Task: estimate the r2SCAN+rVV10 result for Tl2PdTe2 [Immm].
Answer: net spin moment 0.00 Bohr magnetons per atom

Task: estimate the r2SCAN result for Cu2MoO4F2 [Pbcn].
Answer: calculated density 5.51 g/cc and E_coh per atom 4.65 eV per atom

Q: What does r2SCAN+U give for LiMgZnCoMn2O8 [Pmn2_1]?
A: The bulk elastic modulus is 160 GPa.

Q: What does r2SCAN+DMFT at 600 K with a fixed double counting give for Ti4FeCoRh4Sn4 [P-42m] (double counting: fixed, bands: r2scan, kelvin: 600)?
A: The proportion of states on the magnetic ions at the poorer edge of the DMFT band gap, defined as 0 if the gap is absent or set by a broad band is 0.00 %.

Q: What does r2SCAN+rVV10 give for MoMnSb2 [P3m1]?
A: The ΔH_f is -0.07 eV per atom.

Q: What does r2SCAN give for ReFe4 [I4/mmm]?
A: The calculated density is 11.16 g/cc, the signed distance to the hull of all other phases (positive above) is 17 meV/atom, the E_coh per atom is 5.22 eV per atom and the DOS at the Fermi level is 0.44 per eV per atom.

Q: What does r2SCAN give for MnFeGe [Pnma]?
A: The net spin moment is 1.80 Bohr magnetons per atom.

Task: estimate the r2SCAN result for Mg4TaN4 [P-1].
Answer: calculated density 5.29 g/cc and signed distance to the hull of all other phases (positive above) 85 meV/atom

Task: estimate the r2SCAN+rVV10 result for ZrN2O5 [P-1].
Answer: net spin moment 0.00 Bohr magnetons per atom

Task: estimate the r2SCAN+rVV10 result for Hf2TeO6 [P2_1/c].
Answer: volume 12.5 Å3/atom

Task: estimate the r2SCAN+rVV10 result for Cu2Ta2Se5 [Cmcm].
Answer: volume 20.1 Å3/atom

Task: estimate the r2SCAN result for Ti5Co8Rh2In5 [I4/m].
Answer: volume 14.4 Å3/atom

Q: What does r2SCAN give for CdTi2Se4 [Fd-3m]?
A: The volume is 23.8 Å3/atom.

Q: What does r2SCAN give for MnAu2Sn3 [P3m1]?
A: The maximum local magnetic moment is 4.27 Bohr magnetons, the saturation magnetization is 0.34 T and the magnitude of the spin polarization at the Fermi level is 15 %.

Task: estimate the r2SCAN result for the (100) surface of NaSbF6 [Fm-3m].
Answer: surface formation energy 0.12 J m⁻²

Q: What does r2SCAN+rVV10 give for the (110) surface of In13P11S3 [Cc]?
A: The surface formation energy is 0.83 J m⁻².

Task: estimate the r2SCAN+U result for NiOsO4 [I4_1md].
Answer: G 80 GPa and Young's modulus of elasticity 211 GPa

Q: What does r2SCAN+rVV10 give for CaV2O6 [Cmce]?
A: The bulk elastic modulus is 32 GPa.
In experiments on CaV2O6 (C2/m), the bulk modulus is 49.1 GPa (powder, high-pressure synchrotron X-ray diffraction).

Q: What does r2SCAN give for Nb8Mn12Be3Al [P2/m]?
A: The maximum local magnetic moment is 2.74 Bohr magnetons, the saturation magnetization is 0.00 T and the magnitude of the spin polarization at the Fermi level is 0.00 %.

Q: What does r2SCAN give for Al4Ge3 [P-4m2] (ISPIN = 1)?
A: The ΔH_f is 0.05 eV per atom.

Q: What does HSE06 give for AgZn2F6 [P4_2/mnm]?
A: The theoretical E_gap is 2.53 eV.

Q: What does r2SCAN give for ScSiTe3 [R-3]?
A: The volume is 32.1 Å3/atom.

Q: What does r2SCAN give for Ta3N2 [P31m]?
A: The calculated density is 15.46 g/cc, the signed distance to the hull of all other phases (positive above) is 50 meV/atom, the E_coh per atom is 7.80 eV per atom and the DOS at the Fermi level is 0.29 per eV per atom.

Q: What does r2SCAN give for NiTh3SiO5 [P4/nmm]?
A: The ΔH_f is -3.31 eV per atom.

Task: estimate the r2SCAN result for TiV3Ru8SnGe3 [Pm-3m].
Answer: ΔH_f -0.46 eV per atom

Q: What does r2SCAN give for the (3-2-12) surface of NiTi6N7 [R-3]?
A: The work function is 3.92 eV.

Task: estimate the r2SCAN result for the (01-12) surface of MnRu2Al3 [P-3m1].
Answer: work function 4.76 eV

Q: What does r2SCAN give for ZrO2 [P4/n]?
A: The G is 111 GPa and the Young's modulus of elasticity is 284 GPa.
In the lab, ZrO2 (monoclinic, P21/c) shows a shear modulus of 96.5 GPa. In the lab, ZrO2 (phase not stated) shows a Young's modulus of 190 GPa (298 K).

Q: What does r2SCAN give for WB6 [R-3c]?
A: The net spin moment is 0.00 Bohr magnetons per atom.

Q: What does r2SCAN+rVV10 give for AgBiTe2 [R-3m]?
A: The ΔH_f is -0.18 eV per atom.

Q: What does r2SCAN+rVV10 give for B2TeS2 [P1]?
A: The volume is 19.2 Å3/atom.

Task: estimate the r2SCAN result for SiO2 [C2].
Answer: net spin moment 0.00 Bohr magnetons per atom